## CuNb2O6 (space group No. 12)
mBJ results
remark: not the ground state
total magnetic moment per atom: 0.1 μ_B/atom

## 15R-SiC, uniaxial [1-100] strain of -0.8%
GFN1-xTB (tight binding) results
V/N: 11 Å³ per atom
observed: unstrained SiC (P3m1): volume 10.33 Å³/atom (diffraction)

## LaZnGe (space group No. 194)
DFT (r2SCAN) results
bulk elastic modulus: 77 GPa

## RuPt (space group No. 221), in the unit cell of RuAl
r2SCAN-L results
electronic density of states near the Fermi level (within about 0.2 eV): 1.184 states/eV per atom
avg. Fermi velocity vF: 4.650 10⁵ m/s

## PtAu5 (space group No. 189), uniaxial [1-100] strain of -3%
SOGGA results
electronic density of states near the Fermi level (within about 0.2 eV): 0.338 states/eV per atom

## InSiTe3, sheet, -1.5% biaxial strain in its plane
TASK results
average electron effective mass: 0.38 m_0

## Mg2Cd3S4Se (space group No. 119)
AM05 results
formation energy per atom: -0.9 eV atom⁻¹

## Hf2Cu2AlSiAs2 (space group No. 115)
PET-OMat-S (machine-learned potential) results
remark: without LO-TO splitting
maximum zone-center phonon frequency (no LO-TO splitting): 297 cm-1